First-principles data

- zinc-blende AlP (F-43m), +3.38% shear strain between [110] and [001]: LDA (remark: without LO-TO splitting) highest phonon wavenumber at q = 0 (without LO–TO splitting) 444 1/cm [experiment: unstrained AlP (F-43m): zone-centre TO phonon 438 cm⁻¹]
- NbTaO5 (Pm), (001) plane strained biaxially by +2%: GGA-PBEsol largest O–ligand distance in the first coordination shell 2.137 angstrom, relative change in the (001) interplanar spacing -1.225 %
- monoclinic WO3 (P21/c), -1.2% biaxial strain in the (100) plane: MACE-MPA-0 (machine-learned potential) ΔE vs. the undeformed cell 1.486 meV per atom, average in-plane stress (σxx + σyy)/2 (tensile > 0) -1.391 GPa
- ZnMn (Pm-3m), (110) plane strained biaxially by -1%: r²SCAN (remark: doubtful) ΔE vs. the undeformed cell 1.873 meV per atom, average in-plane stress (σxx + σyy)/2 (tensile > 0) -2.216 GPa
- MgCuSe2 (R3m): PET-OMat-S (machine-learned potential) G_VRH 10.06 GPa, E_VRH 28.36 GPa, elastic stiffness constant C11 73.03 GPa, elastic stiffness constant C12 44.97 GPa, elastic stiffness constant C13 39.78 GPa, elastic stiffness constant C33 74.39 GPa
- BeGeAs2 (R3m): PET-MAD-S 1.6 (machine-learned potential) elastic stiffness constant C44 44.00 GPa
- PtSi (Pm-3m): GGA-PBEsol ΔEf -0.29 eV atom⁻¹ [experiment: PtSi (Pnma): formation enthalpy -120 kJ/mol (298.15 K)]
- MoPtS4 (P2/m), P = 0.5 GPa: rev-vdW-DF2 atomic volume 18.3 Å^3/atom
- ordered Sn2.5Ge0.5C2 (P3m1): GGA-PBEsol computed energy gap 0.00 eV
- Ta2O5 (Cmmm), -1.6% strain applied along the [001] axis: HSE06@PBE computed energy gap 4.00 eV [experiment: unstrained Ta2O5 (phase not stated): band gap 4.1 eV (approximate value)]
- AlGaNP (P3m1), -3% strain applied along the [11-20] axis: GGA-PBE lowest zone-centre optic mode frequency (negative when imaginary) 123.0 1/cm
- N-phase NbNaO3: GGA-PBEsol atomic volume 12.1 Å^3/atom [experiment: volume 11.93 Å³/atom (84 K, diffraction)]
- RuCoSi4 (P4/mmm): r²SCAN electronic density of states near the Fermi level (within about 0.2 eV) 0.357 states/eV per atom
- Ge7Si (Pmm2), -1.5% biaxial strain in the (100) plane: GFN1-xTB (tight binding) (remark: without LO-TO splitting) highest phonon wavenumber at q = 0 (without LO–TO splitting) 318 1/cm
- TiBaO2S (Pmm2), -2.4% equibiaxial strain in (010), other strain components zero: GGA-PBEsol ΔE vs. the undeformed cell 13.77 meV per atom, average in-plane stress (σxx + σyy)/2 (tensile > 0) -5.581 GPa
- Co2Pd3Si10 (I4/mmm): r²SCAN ρ 5.533 g/cm³, average nearest-neighbour interatomic distance 2.369 angstrom, unit-cell parameter a 3.806 angstrom, unit-cell parameter c 29.76 angstrom, mean Pd-site bond distance (CN = 8) 2.490 angstrom
- NiCo4V3Si4 (Pm): PET-OMat-S (machine-learned potential) (remark: without LO-TO splitting) highest phonon wavenumber at q = 0 (without LO–TO splitting) 457 1/cm
- ordered GaSe0.5S0.5 (P6_3mc), +1% strain applied along the [1-100] axis: SevenNet-l3i5+D3(BJ) (machine-learned potential) atomic volume 23.2 Å^3/atom
- In3GaP4 (Amm2), +1.5% biaxial strain in the (001) plane: LDA mh* (harmonic average over directions) 0.135 m0, ΔE vs. the undeformed cell 3.317 meV per atom, average in-plane stress (σxx + σyy)/2 (tensile > 0) 1.480 GPa
- P2O3 (Fd-3m): rev-vdW-DF2 atomic volume 16.6 Å^3/atom [experiment: P2O3 (P21/m): volume 16.60 Å³/atom (diffraction)]
- rock-salt ZnO: PBE+D3(BJ) (remark: doubtful) computed energy gap 0.86 eV [experiment: ZnO (P63mc): band gap 3.37 eV (powder, 10 K, photoluminescence)]
- CuSn2ZnO4 (P4/nmm): r2SCAN+D3(BJ) ΔEf -1.13 eV atom⁻¹
- TaScO4 (Pc), (010) plane strained biaxially by +2%: SevenNet-0 (machine-learned potential) ΔE vs. the undeformed cell 4.128 meV per atom, average in-plane stress (σxx + σyy)/2 (tensile > 0) 2.501 GPa
- rutile SnO2 (P4_2/mnm), shear strain of +3.38% between the [100] and [001] directions: GGA-PBEsol conduction-band effective mass 0.18 m0 [experiment: unstrained SnO2 (P42/mnm): electron mass 0.3 m_e (density-of-states)]